Simulation summary

Formula	Space group	lab value	Functional	Energy of formation [eV/atom]
Cs2SnP2Se6	P21/c	-	rVV10	-0.59
Ba₂YCu₃O₇ (yttrium barium cuprate)	Pmmm, #47	formation enthalpy -2660 kJ/mol (solution calorimetry)	r²SCANh	-2.05
Ni3 Sn4	C2/m, #12	formation enthalpy -168 kJ/mol, or -0.249 eV/atom (298 K)	r2SCAN	-0.17
B10 Ba2 O17	P-1, #2	-	vdW-DF2	-2.79